## AlGa₂N₃ (space group P3m1)
PBEsol results
calculated smallest valence-to-conduction band gap at the same k-point: 2.682 eV
expt.: AlGa2N3 (alloy, P63mc): band gap = 4.09 eV (film, photoluminescence peak)

## 10H-ZnS (space group P63mc), started as P63mc
LDA results
average volume per atom: 18.4 Å3/atom
expt.: volume = 19.76 Å³/atom (10-layer polytype, diffraction)